Simulation summary

Calculations on MgF2 (Pa-3) (at 5 GPa) with DFT-r2SCAN yield a V/N of 10 Å³ per atom. When MgF2 (P42/mnm) at ambient pressure is measured, the volume is 10.88 Å³/atom (diffraction).
Calculations on ScLuAl2O6 (Pmma, No. 51) with DFT-PBE yield a V/N of 10 Å³ per atom.